ordered Cs₀.₅Rb₀.₅CaAs (P4mm) by r²SCAN -> volume 36.3 Å³ per atom
AsMn₃Rh (P4̄m2) by DFT-LDA (remark: doubtful: it relaxed to a cell whose proportions differ from the given one's by over 8%) -> volume 15.1 Å³ per atom
ordered SrBr₀.₇₅Cl₁.₂₅ (Pm) by DFT-LDA -> volume 29.2 Å³ per atom
Br₃ClORbV (P1) by r2SCAN+rVV10 -> volume 26.5 Å³ per atom
AlLiRh₂ (Fm3̄m) by DFT-LDA -> volume 12.2 Å³ per atom
AlB2-type YB2 (P6/mmm) by rev-vdW-DF2 -> volume 12.0 Å³ per atom [observed: volume 12.12 Å³/atom (diffraction)]
Rb3LuBr6 (R-3) by r²SCAN -> volume 40.3 Å³ per atom
RbNbSe3 (Cmc21) by SOGGA11 (remark: doubtful: it relaxed to a cell whose proportions differ from the given one's by over 8%) -> volume 37.8 Å³ per atom
beta-CsH₃Si by WC -> volume 19.4 Å³ per atom
BaBiCaO₆Ta (Cm) by r²SCAN -> volume 14.9 Å³ per atom
Ga₂In (R3̄m) by HSE -> volume 23.3 Å³ per atom
As₂SiZn (R3m), (112̄0) plane strained biaxially by +1% by PET-MAD-S 1.6 (machine-learned potential) -> volume 22.1 Å³ per atom
rock-salt MgSe, ε_[001] = +1.2%, uniaxial by DFT-LDA -> volume 19.7 Å³ per atom
RbCdP (P63/mmc) by PBEsol+D3(BJ) -> volume 27.7 Å³ per atom
Sr₄Te₃ (R3̄m) by r2SCAN-L -> volume 41.0 Å³ per atom
ordered Ag₂SnSe₀.₅S₁.₅Te (P1) by GGA-PBEsol -> volume 26.8 Å³ per atom
TeZn, ε_[111] = -1.6%, uniaxial by PET-MAD-S 1.6 (machine-learned potential) -> volume 28.3 Å³ per atom [observed: unstrained TeZn (F-43m): volume 28.22 Å³/atom (diffraction)]
Pt2Si (Fm-3m) by HSE -> volume 15.2 Å³ per atom [observed: Pt2Si (I4/mmm): volume 15.49 Å³/atom (diffraction)]
AgAl₂MgSr (Imm2) by GGA-PBEsol -> volume 22.8 Å³ per atom
Ag2AuIn (P4/mmm) by r²SCAN -> volume 18.4 Å³ per atom
ordered Hg₀.₈Cd₀.₂S (I4̄m2) by GGA-PBEsol -> volume 25.2 Å³ per atom
SrCaSSe (R3m) by GGA-PBEsol -> volume 26.0 Å³ per atom
GaAl4PAs4 (Imm2), at 3 GPa by DFT-LDA -> volume 21.0 Å³ per atom
S₆SnTiZr (Cm), (001) plane strained biaxially by -1.6% by rVV10 -> volume 22.0 Å³ per atom